Simulation summary

crystal; symmetry; system; experiment; functional; remark; calculated band-gap energy [eV]
La3Sn2N3O4; Immm, No. 71; -; -; HSE03; -; 2.0
Li6CoMnN4; I222, No. 23; (001) plane strained biaxially by +1.5%; -; AM05; doubtful; 0.0
FePb2TaO6; Fm-3m, No. 225; (111) plane strained biaxially by +2%; -; DFT-PBEsol; doubtful: the gap is so narrow that the bands may be crossed or inverted; 0.1
CoAl7; Cmmm, No. 65; -; -; DFT-PBEsol; -; 0.0
NaLiZnO2; I4mm, No. 107; at 7.5 GPa; -; PBE+D3(BJ); -; 2.0
LiGaS2; Fdd2, No. 43; -; LiGaS2 (Pna21): band gap 4.15 eV; PBE0@PBE; -; 4.8
ZnCdIn4Se8; C2; -; -; HSE06@PBE; -; 1.7
Ba3SrZr2O8; Amm2, No. 38; uniaxially strained by -1.5% along [001]; -; HSE06@PBE; -; 5.0
MgZn3O4; P3m1; +3% biaxial strain in the (0001) plane, other dimensions held; MgZn3O4 (alloy, P63mc): band gap 3.83 eV (film, optical absorption); HSE06@PBE; -; 2.7
Al2TiO5; Cmc2_1, No. 36; +3% strain along the [010] axis, no transverse cell relaxation; -; optB88-vdW; -; 3.2
cubic V3Si; -; (111) plane strained biaxially by +0.5%; unstrained V3Si (Pm-3n): band gap 0 eV (a metal, no gap); revTPSS; -; 0.0
W2S3Se; -; nanosheet, uniaxial ΔL/L0 = +0.5% along the in-plane direction orthogonal to a shortest lattice vector; -; DFT-PBE; -; 1.8
HfSnS4; P-3m1, No. 164; -; -; PBE+D3(BJ); -; 0.9
Y2Al5In; I4/mmm; -; -; DFT-PBE; -; 0.0
YNi2Si2; I4/mmm; -2% uniaxial strain along [001]; -; DFT (r2SCAN); -; 0.0
Ti5SiN8; F-43m; -2% biaxial strain in the (001) plane; -; DFT-PBEsol; -; 0.3
Si2GeO6; C222, No. 21; uniaxially strained by -2% along [100]; -; PBE0@PBE; -; 7.3
ScSbSe2Te; R3m; -; -; GW (G0W0@PBE); -; 1.4
Hf3TiO8; Cmmm; -; -; DFT-PBE; -; 1.7
SnSi4Ge5; R3m, No. 160; (0001) plane strained biaxially by +1%; -; DFT-PBEsol; -; 0.0
TiIn; P4/mmm, No. 123; uniaxially strained by +0.75% along [100]; -; WC; -; 0.0
Sr2TiMoO6; I4/m, No. 87; -4.5% strain along the [100] axis, no transverse cell relaxation; -; DFT-PBE; -; 0.0
KLiS2; P3m1; -; -; GW (G0W0@PBE); -; 3.1
Hf3ZrO8; P-4m2, No. 115; -; -; DFT (r2SCAN); -; 4.9
ZnSnO2; P4mm, No. 99; -; -; GW (G0W0@PBE); -; 2.2
KNbO3; P4mm, No. 99; -; -; hybrid DFT (HSE06); -; 2.9
CaBaTi2O6; P4mm; -; -; hybrid DFT (HSE06); -; 3.2
SrAl2ZrO6; P4/mmm, No. 123; -; -; DFT (LDA); -; 1.7
GeBi2Se2Te2; -; nanosheet; -; HSE06@PBE; -; 0.8
layered perovskite RbLaTa2O7; -; (110) plane strained biaxially by +1%; unstrained RbLaTa2O7 (P4/mmm): band gap 3.88 eV (powder, diffuse reflectance); HSE06@PBE; -; 4.1
VSnS4; P3m1, No. 156; (0001) plane strained biaxially by -0.75%; -; hybrid DFT (HSE06); -; 0.4
MnP-type NiSi; Pnma, No. 62; +2.4% strain along the [001] axis, no transverse cell relaxation; unstrained NiSi (Pnma): band gap 0 eV (a metal, no gap); DFT (LDA); -; 0.0